DFT results

According to r²SCAN+U, UB4O8 (space group C2/c) has a net spin moment of 0.15 μB/atom.
At the DFT-r2SCAN level, L10 iron palladium shows a net spin moment of 1.75 μB/atom. As measured, FePd (alloy, Fm-3m) has a saturation moment per atom of 1.685 μB (magnetic induction).
According to r²SCAN+U, Sr₂NiTeO₆ (space group I4/m) has a net spin moment of 0.00 μB/atom.
At the r²SCAN+U level, ZnAlCrO4 (space group Imma) shows a net spin moment of 0.00 μB/atom.
At the DFT-r2SCAN level, Ba₂Ir₃O₈ (space group C2/m) shows a net spin moment of 0.00 μB/atom.
According to DFT-r2SCAN, Cu₂(AsO₄)Cl (space group P2₁/m) has a net spin moment of 0.00 μB/atom.
At the DFT-r2SCAN level, BaNp(PO₄)₂ (space group C2/c) shows a net spin moment of 0.00 μB/atom.
According to r²SCAN+U+rVV10, CsTi₂Cl₇ (space group P2/c) has a net spin moment of 0.00 μB/atom.
According to DFT-r2SCAN, GdMoO₄Cl (space group C2/m) has a net spin moment of 0.00 μB/atom.
At the r²SCAN+U level, SrMnO3 (space group Pm-3m) shows a net spin moment of 0.00 μB/atom.
At the r²SCAN+U level, elpasolite-type (NH₄)₂NaFeF₆ shows a net spin moment of 0.00 μB/atom.
At the DFT-r2SCAN level, CrO(SeO₄) (space group P1̄) shows a net spin moment of 0.00 μB/atom.
According to r²SCAN+U+rVV10, Rb₃TlMn₂Br₉ (space group P3̄m1) has a net spin moment of 0.00 μB/atom.
According to DFT-r2SCAN, ScNb₂O₆ (space group P2₁/c) has a net spin moment of 0.10 μB/atom.
According to DFT-r2SCAN, YbNi2 (space group Fd-3m) has a net spin moment of 0.21 μB/atom.
According to DFT-r2SCAN, KPuO₂(CO₃) (space group P6₃/mmc) has a net spin moment of 0.00 μB/atom.
According to r²SCAN+U, BaMn₂(PO₄)₂ (space group R3̄) has a net spin moment of 0.00 μB/atom.
At the DFT-r2SCAN level, Gd2Si2O7 (space group P41212) shows a net spin moment of 0.00 μB/atom.
According to DFT-r2SCAN, Y3RuO6 (space group R-3) has a net spin moment of 0.10 μB/atom.
At the DFT-r2SCAN level, ytterbium orthoarsenate (space group I4₁/amd) shows a net spin moment of 0.00 μB/atom.
According to r²SCAN+U, Y3MoO6 (space group R-3) has a net spin moment of 0.00 μB/atom.
At the r²SCAN+U level, BaLa2NiO5 (space group Immm) shows a net spin moment of 0.00 μB/atom.
According to DFT-r2SCAN, La₃MnAlS₇ (space group P6₃) has a net spin moment of 0.00 μB/atom.
According to r²SCAN+U, SrVO₃ (space group P4/mbm) has a net spin moment of 0.00 μB/atom.